## filled β-Mn-type Ni2Mo3N, O incorporated on the N sublattice, on 1 of 4 sublattice sites
r2SCAN results
cell length a: 6.611 Å
average nearest-neighbor distance at the 6-coordinate dopant site: 2.100 Å
atomic volume change ΔΩ/Ω_0: 0.077 %

## cubic InAs [F-43m], Re incorporated on the In sublattice, on 1 of 16 sublattice sites
r2SCAN results
cell length a: 6.081 Å
average nearest-neighbor distance at the 4-coordinate dopant site: 2.405 Å
atomic volume change ΔΩ/Ω_0: -1.332 %

## PtNb13B14 [C2]
r2SCAN results
cell length a: 11.70 Å
length of lattice vector b: 8.799 Å
c: 7.292 Å

## Sc6Sn2O [Fm-3m]
r2SCAN results
cell length a: 8.948 Å

## Y3Sb2S [P-3m1]
r2SCAN results
cell length a: 4.238 Å
c: 10.36 Å
ρ: 5.590 g/cm3
nearest-neighbor distance averaged over all atoms: 2.968 Å
shortest interatomic distance: 2.887 Å

## Ag2GeS3 [Cm], Ru incorporated on the Ag sublattice, on 1 of 12 sublattice sites
r2SCAN results
cell length a: 7.115 Å
length of lattice vector b: 11.54 Å
c: 6.390 Å
average nearest-neighbor distance at the 4-coordinate dopant site: 2.310 Å
atomic volume change ΔΩ/Ω_0: -2.341 %

## AgCuHgSiSe4 [I-4]
r2SCAN results
cell length a: 5.868 Å
c: 11.20 Å

## Ga3NbZr4 [I4/mcm]
r2SCAN results
cell length a: 10.77 Å
c: 5.304 Å
ρ: 7.196 g/cm3
nearest-neighbor distance averaged over all atoms: 2.776 Å
shortest interatomic distance: 2.652 Å

## ordered Cd0.4Zn0.6Te [Cm]
HSE06 results
cell length a: 14.81 Å
length of lattice vector b: 4.448 Å
c: 10.93 Å

## PtRuTa2 [I4/mmm]
r2SCAN results
cell length a: 4.068 Å
c: 7.699 Å

## Ni2MgP2 [I4/mmm]
r2SCAN results
cell length a: 3.817 Å
c: 8.993 Å

## ordered In0.6Al0.4P [Cm], Sn incorporated on the Al sublattice (site 1 of 2), on 1 of 6 sublattice sites
r2SCAN results
cell length a: 7.087 Å
length of lattice vector b: 4.091 Å
c: 16.70 Å
average nearest-neighbor distance at the 4-coordinate dopant site: 2.645 Å
atomic volume change ΔΩ/Ω_0: 1.743 %

## Mg2BaSb2 [I4/mmm], Ca incorporated on the Mg sublattice, on 1 of 18 sublattice sites
r2SCAN results
cell length a: 4.599 Å
c: 14.83 Å
average nearest-neighbor distance at the 8-coordinate dopant site: 3.153 Å
atomic volume change ΔΩ/Ω_0: 1.192 %

## beta-CuCNS [P63mc]
r2SCAN results
cell length a: 3.788 Å
c: 10.91 Å
lab value: a = 3.85, c = 10.938 Å

## Ca5Ge3H [Fmmm], Bi incorporated on the Ge sublattice (9-fold site), on 1 of 12 sublattice sites
r2SCAN results
cell length a: 10.97 Å
length of lattice vector b: 10.97 Å
c: 14.52 Å
mean distance between the dopant and the closest atom: 2.810 Å
atomic volume change ΔΩ/Ω_0: 1.593 %

## Mg2RuFeO6 [R3]
r2SCAN results
cell length a: 5.081 Å
c: 13.67 Å

## Sn7Ge2Si7 [P2]
r2SCAN results
cell length a: 5.956 Å
length of lattice vector b: 5.987 Å
c: 11.89 Å

## TiTe [P4/nmm]
r2SCAN+D3(BJ) results
cell length a: 3.559 Å
c: 7.020 Å

## Al2Pt4LaMg [R-3m]
r2SCAN results
cell length a: 4.290 Å
c: 26.91 Å

## LiO [C2/m], Mg incorporated on the Li sublattice, 12.5% Mg doping
HSE06 results
cell length a: 5.663 Å
length of lattice vector b: 3.493 Å
c: 4.018 Å
average nearest-neighbor distance at the 5-coordinate dopant site: 2.020 Å
atomic volume change ΔΩ/Ω_0: 6.309 %

## CuSc4Mg3 [P4/mmm]
r2SCAN results
cell length a: 3.316 Å
c: 15.85 Å

## SnTi2ZrSe8 [P2/m]
r2SCAN+D3(BJ) results
cell length a: 6.060 Å
length of lattice vector b: 7.404 Å
c: 6.424 Å
ρ: 5.401 g/cm3
nearest-neighbor distance averaged over all atoms: 2.591 Å
conventional unit-cell parameter β: 90.44 degrees

## AuNb2Ti5 [I4/mmm], W incorporated on the Ti sublattice (next to 8 Ti), on 1 of 20 sublattice sites
r2SCAN results
cell length a: 6.458 Å
c: 6.466 Å
average nearest-neighbor distance at the 8-coordinate dopant site: 2.721 Å
atomic volume change ΔΩ/Ω_0: -0.332 %

## ZnHg2Cd2S5 [I-4m2], As incorporated on the S sublattice (next to 2 Hg and 2 Zn), 4% As doping
r2SCAN results
cell length a: 4.076 Å
c: 29.44 Å
average nearest-neighbor distance at the 4-coordinate dopant site: 2.480 Å
atomic volume change ΔΩ/Ω_0: 0.419 %